LaVO4 (I41/a) was studied in evGW@r²SCAN, where its calculated band-gap energy equals 6.15 eV. Experiment gives LaVO4 (monoclinic monazite, P21/c) a band gap of 3.4 eV (powder, 300 K, diffuse reflectance).
Within DD-RSH-CAM+SOC, ThZrTiO6 (Cm) (+0.8% uniaxial strain along [100]) is found to have a calculated band-gap energy of 6.37 eV.
ordered Ta₀.₂₅Nb₀.₇₅B (Pm-3m) (+1.6% uniaxial strain along [110], other dimensions held) was studied in HSE06, where its calculated band-gap energy equals 0.00 eV.
tetragonal thallium indium ditelluride (-3% biaxial strain in the (100) plane) was studied in LDA, where its calculated band-gap energy equals 0.48 eV. Measurements on unstrained TlInTe2 (I4/mcm) find a band gap of 0.86 eV (indirect).
Within PBEsol, HfGeO4 (I-4m2) is found to have a calculated band-gap energy of 3.01 eV.
Au₃Ir (Pm-3m) was studied in SOGGA, where its calculated band-gap energy equals 0.00 eV.
Li₂RbTlTe₂ (P4mm) (on the lattice of CsRbLi2Te2) was studied in vdW-DF, where its calculated band-gap energy equals 1.74 eV.
Within N12-SX, FeCdRbCsH₆ (P3m1) is found to have a calculated band-gap energy of 3.57 eV.
Within r2SCAN, CrNa₃O₄ (I-42m) is found to have a calculated band-gap energy of 0.00 eV.
CuAgCo₂ (P4mm) was studied in HSE06, where its calculated band-gap energy equals 0.00 eV.
Within TASK, C₂H₆N₁₀O₂ (P-1) (+2% biaxial strain in the (001) plane, other dimensions held) is found to have a calculated band-gap energy of 4.10 eV.
Within HSE12s, Au₂Co₇ (P-31m) (on the lattice of Pd7Au2) is found to have a calculated band-gap energy of 0.00 eV.
Within optB88-vdW, C₁₄H₂₄Pb₂ (C2/m) is found to have a calculated band-gap energy of 4.21 eV.
Within r2SCAN, Hf3Co2Li3 (P-62m) (on the lattice of Hf3Co2Cu3) is found to have a calculated band-gap energy of 0.00 eV.
Mn₃C₄ (Immm) was studied in PBEsol+DMFT, where its calculated band-gap energy equals 0.00 eV.
AlIn₂As₃ (Cmcm) was studied in PBEsol, where its calculated band-gap energy equals 0.00 eV.
NiPtCo₄Fe₄ (Amm2) (-3% uniaxial strain along [001]) was studied in PBEsol, where its calculated band-gap energy equals 0.00 eV.
Within LDA, Au₂CO₃ (P2₁/m) is found to have a calculated band-gap energy of 0.26 eV.
Sc2In2Sb3F3 (C2) was studied in LDA, where its calculated band-gap energy equals 0.00 eV.
CuCo (Pm-3m) (at 10 GPa) was studied in LDA, where its calculated band-gap energy equals 0.00 eV.
Within HSE06, K3TaSeTe3 (R3m) (+1% uniaxial strain along [0001]) is found to have a calculated band-gap energy of 2.06 eV.
chrome carbide (Cmcm) (-1.2% uniaxial strain along [010]) was studied in TPSS, where its calculated band-gap energy equals 0.00 eV. As measured, unstrained Cr3C2 (Pnma) has a band gap of 0 eV (metallic, no gap).
Within r²SCAN+D3(BJ), TiMo₃S₇Te (Pm) is found to have a calculated band-gap energy of 0.00 eV.
Within PBEsol, YLaBa₈O₁₀ (P4) is found to have a calculated band-gap energy of 0.00 eV.